[PBE] nickeline (nickel arsenide) (No. 194), (10-10) slab, 12.7-Å-thick slab: mean distance to the nearest neighbour = 2.410 Å, distance between the film's outermost nuclei = 11.30 Å, shortest distance between two atoms = 2.382 Å
[r2SCAN] In3P2As (Imm2), (100) surface, 8.4 Å film: electron affinity = 3.89 eV
[PBEsol] cadmium oxide (CdO), thin film exposing the (110) face, ~9 Å thick: calculated smallest direct gap = 0.510 eV
[r2SCAN] SnGe2Te3 (No. 8), (010) slab, 8.6-Å-thick slab: ionization potential = 4.87 eV
[PBEsol] ThCr2Si2-type BaPd2As2 (No. 139), (100) slab, 4.4-Å-thick slab: calculated band gap = 0.00 eV [expt.: bulk BaPd2As2 (I4/mmm): band gap = 0 eV (a metal, no gap)]
[WC] CoCu (P2/m): calculated band gap = 0.00 eV
[PBEsol] Ti4Nb2C3N3 (Pm), W substituting for Ti (site 4 of 4), 12.5% W: density of states within about 0.4 eV of the Fermi level = 0.345 states/eV per atom
[PBE+D3(BJ)] HfTaTe4 (P-3m1), Zr substituting for Hf, 1 in 4: density of states within about 0.4 eV of the Fermi level = 0.463 states/eV per atom
[r2SCAN] Ni3Al2Sb2 (No. 8), (010) slab, 5.9-Å-thick slab: work function = 4.79 eV
[PBE] HfSn2S4Se2, neutral Sn vacancy defect (Vac_Sn) (next to 3 S and 3 Se) in a sheet, 27-atom supercell, referenced to the pure elements: formation energy = 2.31 eV
[PBE] double perovskite Ba2CaIrO6 (remark: not the ground state; doubtful): density of states within about 0.4 eV of the Fermi level = 0.327 states/eV per atom, largest spin moment on one atom = 1.443 μB
[LDA] GeCSn14 (No. 216) (remark: doubtful: it includes the strain energy of another functional's geometry): energy of mixing from GeSn7 and CSn7 in the P-43m structure = 13.70 meV/atom
[PBE] Sc3Ga2AlN6 (No. 8), S substituting for N (S_N) (site 4 of 6), 1 in every 18 substituted (remark: doubtful: the moment doesn't fit the electron count, so bands are partly filled on this k-mesh): net spin moment of the cell = 0.782 μB, largest spin moment on one atom = 0.077 μB
[r2SCAN+D3(BJ)-ATM] rutile (titanium dioxide): calculated band gap = 2.23 eV [expt.: band gap = 3.03 eV (rutile)]
[PBEsol] MgI2, Zn substituting for Mg in a sheet, 1 in 12: ionization potential = 6.38 eV
[r2SCAN] rock-salt LiBr (Fm-3m): volume = 20.6 Å³/atom [expt.: volume = 20.81 Å³/atom (diffraction)]
[HSEsol] Sc2GaAlN4 (No. 156): calculated widest gap near the Fermi level = 3.941 eV, calculated gap between filled and empty levels = 3.941 eV
[LDA] Hg2AsI (R3m), Se substituting for I, 1 in 7: substitution energy = 0.14 eV
[WC] ScGaZnO4 (No. 160), Cd substituting for Sc (Cd_Sc), 1 in every 4 substituted: net spin moment of the cell = 0.993 μB, largest spin moment on one atom = 0.087 μB
[PBEsol] ZnCo2S4 (No. 141), Mn substituting for Co (Mn_Co), 1 in every 8 substituted: lattice constant a = 6.729 Å, lattice constant c = 9.502 Å, mean distance from the doped site to its 6 nearest neighbours = 2.281 Å, change in volume per atom = 0.769 %
[PBEsol] MgFeF4 (No. 65): lattice constant a = 6.665 Å, lattice constant b = 6.809 Å, lattice constant c = 3.023 Å
[PBEsol] SnSi2Ge3 (P3m1), Al substituting for Sn, 1 in 4: lattice constant a = 4.006 Å, lattice constant c = 10.01 Å, mean distance from the doped site to its 4 nearest neighbours = 2.450 Å, change in volume per atom = -1.975 %
[PBE+D3(BJ)] vulcanite (copper monotelluride), neutral O in an interstitial position (O_i), 32-atom supercell: largest shift of a host atom = 0.290 Å
[HSE06@PBE] SnGeS4 (No. 88), 2D slab, 3 ML: electron affinity = 4.36 eV
[MACE-MPA-0 (machine-learned potential)] NiAs-type CrSb (P63/mmc), (11-20) surface, 3.9 Å film: surface energy = 0.78 J/m2
[PBE] Cs5Sr2BiSb2 (I4mm): lattice constant a = 6.012 Å, lattice constant c = 28.09 Å, density = 4.228 g/cm³, mean distance to the nearest neighbour = 3.777 Å, shortest distance between two atoms = 3.417 Å
[HSE06] PbTiO3 (Cmm2), In substituting for Pb, under +1% of biaxial strain in the (110) plane, 25% In: calculated gap between filled and empty levels = 1.165 eV, net spin moment of the cell = 0.999 μB, largest spin moment on one atom = 0.458 μB
[PBEsol] Ni3Ga4 (No. 12), (001) slab, 13.7-Å-thick slab: mean distance to the nearest neighbour = 2.376 Å, distance between the film's outermost nuclei = 11.98 Å, shortest distance between two atoms = 2.336 Å
[LDA] wurtzite AgBr (P63mc), (11-20) surface, 4.4 Å film: surface energy = 0.22 J/m2
[PBE] NaMnP (P4/nmm), (100) surface, 7.4 Å film: density of states within about 0.2 eV of the Fermi level = 0.635 states/eV per atom, spin polarisation near the Fermi level = -55.75 %, largest spin moment on one atom = 2.548 μB
[PBE] LiAg3Br4 (No. 12), (010) slab, 6.1-Å-thick slab: ionization potential = 5.54 eV
[revTPSS] LaSbTe (No. 129), neutral Te vacancy defect (Vac_Te), 24-atom supercell (remark: doubtful): density of states within about 0.4 eV of the Fermi level = 0.284 states/eV per atom